Task: estimate the SevenNet-0+D3(BJ) (machine-learned potential) result for ordered Ge0.25Si0.75O2 [P321] (P321 order with 12% unlike pairs).
Answer: energy relative to the P3 order -3.916 meV/atom

Task: estimate the DFT-PBE result for ordered Hf0.2Zr0.8O2 [R-3m] (at 3 GPa).
Answer: change in volume -1.216 %

Q: What does DFT-PBE give for wurtzite GaN [P63mc] (remark: without LO-TO splitting)?
A: The highest zone-center phonon frequency is 653 cm⁻¹.
Experiment gives it a highest zone-centre phonon of 692 cm⁻¹ (300 K, inelastic x-ray scattering).

Q: What does DFT-PBE give for Na2TlIn [F-43m] (remark: without LO-TO splitting)?
A: The highest zone-center phonon frequency is 149 cm⁻¹.